Crystal  Space group  Case  observed  Method  Remark  Result
beta-Mn2V2O7  C2/m  -0.8% biaxial strain in the (001) plane  unstrained Mn2V2O7 (alpha, triclinic, P-1): ordered moment = 5.19 μB (single crystal, for Mn, 4 K, single-crystal neutron diffraction refinement)  r2SCAN+rVV10  -  largest atomic spin magnetic moment 4.107 μB
Sc3IrRhGa  I4/mmm  -  -  PET-MAD-S 1.6 (machine-learned potential)  without LO-TO splitting  highest-frequency Γ mode without LO–TO splitting 299 1/cm
Ti2SSe3  P21/m  -  -  rVV10  -  Hill-averaged shear modulus G_H 15.86 GPa; VRH Young's modulus 42.18 GPa; max. Γ phonon freq. (computed cell) 348.0 1/cm; energy relative to the ordered Pmm2 structure -6.758 meV atom⁻¹; ν_VRH 0.330
InAl2N2Sb  P3m1  -  -  GGA-PBEsol  -  E_f -0.22 eV/atom
Mo2Cr2C3  C2/m  -1.5% [010] uniaxial strain  -  r²SCAN  -  electronic density of states near the Fermi level (within about 0.2 eV) 0.635 states/eV per atom; E(ε) − E(0) 2.618 meV atom⁻¹; stress along the uniaxial loading direction (positive for tension) -5.505 GPa
Y3MnAl3Ga2  P-62m  -  -  MACE-MPA-0 (machine-learned potential)  -  Hill-averaged shear modulus G_H 52.77 GPa; VRH Young's modulus 129.0 GPa; elastic constant C11 128.6 GPa; elastic constant C12 38.74 GPa; elastic constant C13 54.01 GPa; elastic constant C33 151.6 GPa
Ba2IrO6  Fm-3m  -  -  MACE-MPA-0 (machine-learned potential)  -  bulk elastic modulus 53 GPa
C4H8N2O4  C2/m  -  volume = 9.35 Å³/atom (diffraction)  MACE-MPA-0+D3(BJ) (machine-learned potential)  -  V/N 9.4 Å³ per atom